Computed values

[rigid-ion Morse (force field)] rock-salt ZnO: bulk modulus = 191 GPa [experiment: bulk modulus 202.5 GPa (powder, 300 K, high-pressure X-ray diffraction)]
[LDA] ZrIr2Cu (space group P4/mmm, tetragonal) (remark: doubtful: the average over energy may be far from the value at the Fermi level itself, and can even change the other way): density of states within about 0.4 eV of the Fermi level = 0.725 states/eV per atom
[rMS-RPBEl] BaPdRuSiGe (space group C222), 1 + 1 superlattice: density of states within about 0.4 eV of the Fermi level = 0.347 states/eV per atom
[MACE-MPA-0 (machine-learned potential)] Co8FeAg (space group P2/c, monoclinic), (2,2) superlattice: formation energy = 0.2 eV/atom
[HSE06+BSE] LiScS2 (space group P3m1, trigonal): reflectance at 589 nm = 23.45 %, refractive index at 589 nm = 2.877
[HSE06+D3] SiSSe (space group C2/m, monoclinic): calculated band gap = 3.4 eV
[PBEsol+DMFT] Cr4In (space group I4/m) (remark: not the ground state): largest lasting moment of a d shell in the paramagnet = 0.277 μB, largest instantaneous moment of a d shell = 2.019 μB, mass enhancement of the quasiparticles = 1.361
[PET-OMat-S (machine-learned potential)] HfVRuNi (space group P4mm, tetragonal): formation energy = -0.3 eV/atom
[SevenNet-0 (machine-learned potential)] CdZn2BiSb (space group P-3m1, trigonal), (2,2) superlattice: elastic constant C11 = 48.16 GPa, elastic constant C12 = 31.23 GPa, elastic constant C13 = 35.49 GPa, elastic constant C33 = 54.20 GPa, elastic constant C44 = -9.55 GPa
[PBEsol] CaZnBiH (space group P3m1): volume = 20 Å³/atom
[r2SCAN] Ti2ZnN (space group P63/mmc, hexagonal): lattice constant a = 3.008 Å, lattice constant c = 13.33 Å, density = 5.568 g/cm³, mean distance to the nearest neighbour = 2.255 Å, mean distance from Zn to its 12 nearest neighbours = 2.907 Å
[PBEsol] RuSn2 (space group I4/mcm): density of states within about 0.4 eV of the Fermi level = 0.680 states/eV per atom
[PBEsol] Nb5V5Pd2 (space group Pmma), 2 + 2 superlattice: density of states within about 0.4 eV of the Fermi level = 1.069 states/eV per atom
[MACE-MPA-0 (machine-learned potential)] ScAlO3 (space group Pm-3m, cubic): Poisson's ratio (Hill average) = 0.258, longitudinal speed of sound in a polycrystal = 9.599 km/s, transverse speed of sound in a polycrystal = 5.480 km/s, elastic Debye temperature = 853.5 K [experiment: ScAlO3 (perovskite, Pnma): longitudinal speed of sound 10.08 km/s (isotropic aggregate), transverse speed of sound 5.72 km/s (isotropic aggregate value)]
[HISS] Ta3W3Au2 (space group R-3), 2 + 2 superlattice: calculated band gap = 0.0 eV
[TPSSh] PbFCl-type LaSF: calculated band gap = 2.1 eV [experiment: optical gap 3.0 eV (tetragonal, PbFCl type, diffuse reflectance)]